Compound & Space group & System & Theory & Result & expt. \\
\hline
Ag3Mg2F7 & I4/mmm & at 16 GPa & HSE & theoretical E$_{g}$ (direct) 4.022 eV; median energy of optical excitations 13.70 eV & - \\
cubic Rb$_{2}$AgYF$_{6}$ & Fm-3m & constrained to the Rb$_{2}$KYF$_{6}$ lattice & DFT-LDA & theoretical E$_{g}$ (direct) 2.768 eV & - \\
orthorhombic HgBrI & Cmc2$_{1}$ & under 4 GPa pressure & PBEsol+D3(BJ) & theoretical E$_{g}$ (direct) 1.060 eV & HgBrI (alloy, Cmc21) at ambient pressure: band gap 2.7 eV (approximate absorption edge from UV-vis diffuse reflectance) \\
rhombohedral caesium hexafluorobromate & R-3m & - & DD-r2SCANH & theoretical E$_{g}$ (direct) 7.852 eV & - \\
β-PbO & Pbcm & - & r²SCAN & theoretical E$_{g}$ (direct) 2.659 eV & PbO (P4/nmm): smallest direct gap 2.84 eV (300 K, optical absorption) \\
monoclinic Cd$_{5}$MgS$_{3}$Te$_{3}$ & Cm & - & r²SCAN & theoretical E$_{g}$ (direct) 1.156 eV & - \\
NaKMg2BiSb & Aem2 & - & GGA-PBEsol & theoretical E$_{g}$ (direct) 0.576 eV & - \\
monoclinic Ag$_{4}$Fe$_{2}$Sn$_{2}$Se$_{7}$S & Pm & - & HSE & theoretical E$_{g}$ (direct) 1.163 eV; largest local magnetic moment (spin contribution) 3.511 μ_B & - \\
monoclinic BaMg$_{2}$Si$_{2}$O$_{7}$ & C2/c & - & WC & theoretical E$_{g}$ (direct) 4.703 eV & - \\
orthorhombic potassium bisulfide & Pmc2$_{1}$ & - & GW (G₀W₀@r2SCAN) & theoretical E$_{g}$ (direct) 5.853 eV & - \\
monoclinic GaAl$_{2}$P$_{3}$ & Cc & -1% uniaxial strain parallel to [100] & HSE & theoretical E$_{g}$ (direct) 2.621 eV; orientationally averaged effective hole mass (harmonic average) 0.329 m_0; strain energy 0.932 meV atom⁻¹; uniaxial stress (tension positive) -1.379 GPa & - \\
monoclinic C$_{8}$H$_{4}$I$_{2}$O$_{2}$ & C2/c & - & r2SCAN+D3(BJ) & theoretical E$_{g}$ (direct) 3.579 eV & - \\
hexagonal Mg$_{2}$LaZnAs$_{3}$ & P6$_{3}$/mmc & - & HSE & theoretical E$_{g}$ (direct) 1.657 eV; orientationally averaged effective hole mass (harmonic average) 0.229 m_0 & - \\
tetragonal Ta$_{2}$Co$_{2}$AlAs & I-42d & - & HSE & theoretical E$_{g}$ (direct) 1.295 eV & - \\
monoclinic ordered In$_{0.2}$Ga$_{0.8}$P & Cm & - & mBJ & theoretical E$_{g}$ (direct) 2.456 eV & - \\
monoclinic C$_{6}$HBr$_{2}$N$_{3}$O$_{6}$ & C2 & under 3 GPa pressure & rVV10 & theoretical E$_{g}$ (direct) 2.073 eV & - \\
monoclinic BaAgCrTe$_{3}$ & P2$_{1}$/m & spins antiparallel between neighbouring (010) planes & HSE & theoretical E$_{g}$ (direct) 0.872 eV; largest local magnetic moment (spin contribution) 3.479 μ_B & - \\
trigonal W2SSeTe2 & #156 & - & r2SCAN0 & theoretical E$_{g}$ (direct) 2.251 eV & - \\
orthorhombic Na$_{3}$BrI$_{2}$ & Imm2 & - & B3PW91 & theoretical E$_{g}$ (direct) 5.194 eV & - \\
CsBiCl6 & R-3m & on the lattice of CsSbCl6 & HSE & theoretical E$_{g}$ (direct) 1.947 eV & - \\
cubic NiZnSi$_{6}$N$_{6}$ & Fm-3m & - & HSE & theoretical E$_{g}$ (direct) 1.455 eV; orientationally averaged effective hole mass (harmonic average) 1.085 m_0 & - \\
ramsdellite TiO2 & Pnma & - & GFN1-xTB (tight binding) & theoretical E$_{g}$ (direct) 2.034 eV & TiO2 (anatase, I41/amd): smallest direct gap 3.5 eV \\
rhombohedral RaPtCl$_{6}$ & R-3m & - & r²SCAN & theoretical E$_{g}$ (direct) 1.845 eV & - \\
rhombohedral LiF$_{2}$H & R-3m & - & DFT-LDA & theoretical E$_{g}$ (direct) 8.329 eV & - \\